DFT results

1. orthorhombic zinc selenite (ZnSeO3) in Pbca: revTPSS a-axis lattice constant 6.230 Å, unit-cell edge length b 12.031 Å, length of lattice vector c 7.362 Å [measured: a = 6.225, b = 11.976, c = 7.188 Å (diffraction, on the paper's own axes)]
2. C14 YOs2 in P6_3/mmc: rev-vdW-DF2 a-axis lattice constant 5.292 Å, length of lattice vector c 8.838 Å [measured: a = 5.307, c = 8.79 Å (hexagonal Laves C14, MgZn2-type, 300 K, powder XRD)]
3. inverse spinel cupric ferrite in Imma: r²SCAN+rVV10 a-axis lattice constant 5.759 Å, unit-cell edge length b 5.734 Å, length of lattice vector c 8.790 Å
4. orthorhombic PbVO2(SeO3)F in Pbca: AM05 a-axis lattice constant 8.251 Å, unit-cell edge length b 13.023 Å, length of lattice vector c 9.897 Å [measured: a = 8.147, b = 13.026, c = 9.812 Å (293 K, diffraction, on the paper's own axes)]
5. hexagonal LaOs2 in P6_3/mmc: SCAN a-axis lattice constant 5.301 Å, length of lattice vector c 9.246 Å [measured: a = 5.419, c = 9.083 Å (MgZn2 type (C14))]
6. MoPt2-type VPt2: RPBE a-axis lattice constant 2.758 Å, unit-cell edge length b 3.842 Å, length of lattice vector c 8.472 Å [measured: a = 2.73, b = 3.8, c = 8.323 Å (diffraction, on the paper's own axes)]
7. rhombohedral KBOC (K3B6O10Cl) in R3m: HSE a-axis lattice constant 10.071 Å, length of lattice vector c 8.978 Å [measured: a = 10.075, c = 8.864 Å (296 K, diffraction)]
8. orthorhombic sodium ferrite (NaFeO2) in Pna2_1: r²SCAN a-axis lattice constant 5.680 Å, unit-cell edge length b 7.083 Å, length of lattice vector c 5.385 Å [measured: a = 5.672, b = 7.136, c = 5.377 Å (diffraction, on the paper's own axes)]